DFT results

- full-Heusler Ni2TiIn: B3LYP atomic volume 14.5 Å^3/atom
- TbN (Fm-3m): optB88-vdW atomic volume 15.0 Å^3/atom; vs experimental value: volume 15.01 Å³/atom (diffraction)
- Cs2CdGe3S8 (P212121): optB88-vdW atomic volume 28.3 Å^3/atom; vs experimental value: volume 28.32 Å³/atom (293 K, diffraction)
- Ca2N (R-3m): HSEsol atomic volume 23.5 Å^3/atom; vs experimental value: volume 24.02 Å³/atom (298 K, diffraction)